First-principles data

With derived from the RPA on the volume (on r2SCAN's orbitals), we obtain for BaTa6O16 in Amm2 a density by the RPA of 8.19 g/cm³. With diffusion Monte Carlo on cohesion (with LDA's fixed nodes), we obtain for ferroelectric rubidium dihydrogen phosphate a cohesive energy by diffusion Monte Carlo of 4.49 eV per atom. With r2SCAN meta-GGA, we obtain for TiNb3N4 in Pm-3m an energy of formation of -1.31 eV per atom. With derived from diffusion Monte Carlo on cohesion (with LDA's fixed nodes) and from the RPA on formation and cohesion (on r2SCAN's orbitals), we obtain for Ba3(PO4)2 (barium phosphate) in #166 a shortfall of the RPA's cohesive energy of 0.20 eV per atom. Calculations on WC-type molybdenum phosphide with r2SCAN meta-GGA yield an energy of formation of -0.71 eV per atom. With r2SCAN meta-GGA, we obtain for ScMgAg2F7 in #44 a density of 4.59 g/cm³, an energy above competing phases of 8 meV/atom and a cohesive energy of 4.62 eV/atom. With r2SCAN meta-GGA, we obtain for Nb5TiC4 in #12 an energy of formation of -0.66 eV per atom. Calculations on FeW3 in #123 with r2SCAN+DMFT at 600 K with a fixed double counting yield a magnetic ions' share of the states at the poorer edge of the gap by DMFT, taken as 0 if there is no gap or a wide band sets it of 0.00 %. With r2SCAN+rVV10, we obtain for Ruddlesden-Popper Sr2ZrO4 in I4/mmm a volume of 15.3 Å³ per atom. Calculations on GeSbSe in #12 with AFQMC on cohesion (against r2SCAN+rVV10) yield a correction by AFQMC to the cohesive energy of -0.03 eV per atom. Calculations on Ga2Sc6O in #225 with r2SCAN meta-GGA yield a tensile strain at the peak stress of 28 % and an ideal tensile strength along a cube axis of 15.38 GPa. Calculations on B6O in R-3m with derived from r2SCAN and from AFQMC on cohesion (with the RPA's size correction) yield a cohesive energy per volume by AFQMC of 0.859 eV/Å³. Calculations on the (111) face of NiMnAs in #62 with r2SCAN meta-GGA yield a work function of 4.49 eV. With r2SCAN meta-GGA, we obtain for RhYGe2 in #71 a bulk modulus of 122 GPa. With PBEsol+DMFT at 600 K, we obtain for tetragonal tungsten bronze Ta5Ba3O15 a magnetic ions' share of the states at the poorer edge of the gap by DMFT, taken as 0 if there is no gap or a wide band sets it of 0.00 %. With r2SCAN meta-GGA, we obtain for the (20-1) face of Rb2CN2 (rubidium carbodiimide) in #12 a surface energy of 0.26 J/m². With r2SCAN meta-GGA, we obtain for 6R-calcium digermanide in #166 an energy of formation of -0.56 eV per atom. Calculations on InCs4I5 in #79 with HSE06 hybrid DFT yield a computed band gap of 3.67 eV. With r2SCAN meta-GGA, we obtain for AlPd5Sc2 in #55 a computed band gap of 0.00 eV. With r2SCAN meta-GGA, we obtain for Mg3P2 (magnesium phosphide) in #164 a net moment of 0.00 μB per atom. With the RPA on a reaction (on r2SCAN's orbitals), we obtain for LiRbS in #129 an energy to give off solid S by the RPA of 3.92 eV per S atom. With r2SCAN meta-GGA, we obtain for Ni2Pd13 in P-1 a density of 11.43 g/cm³, an energy above competing phases of 12 meV/atom, a cohesive energy of 4.17 eV/atom and a states at Fermi level of 1.05 per eV per atom. With r2SCAN+rVV10, we obtain for Zr3Nd2O8Br2 in #60 a volume of 16.5 Å³ per atom. With r2SCAN meta-GGA, we obtain for TiCuSn in P63mc a volume of 16.8 Å³ per atom. Calculations on hexagonal Y2O2S in P-3m1 with HSE06 hybrid DFT yield a computed least direct gap of 4.39 eV. With r2SCAN meta-GGA, we obtain for Sc3SiN2 in P63/mmc a volume of 13.8 Å³ per atom. With r2SCAN meta-GGA, we obtain for the (01-12) face of RhPdO2 delafossite a surface energy of 1.23 J/m². With r2SCAN meta-GGA, we obtain for the (110) face of stannite silver zinc tin sulfide a surface energy of 0.47 J/m². Calculations on Ni (nickel) (no spin) with r2SCAN meta-GGA yield a volume of 10.4 Å³ per atom. In experiments on Ni (Fm-3m), the volume is 10.94 Å³/atom (diffraction). With r2SCAN meta-GGA, we obtain for Sr(OH)F in P21/m a shear modulus of 25 GPa and a Young's modulus of 64 GPa. With r2SCAN+rVV10, we obtain for cubic antiperovskite Ca3AsN a net moment of 0.00 μB per atom. Calculations on Mg7SiN6 in #72 with r2SCAN meta-GGA yield a volume of 11.3 Å³ per atom.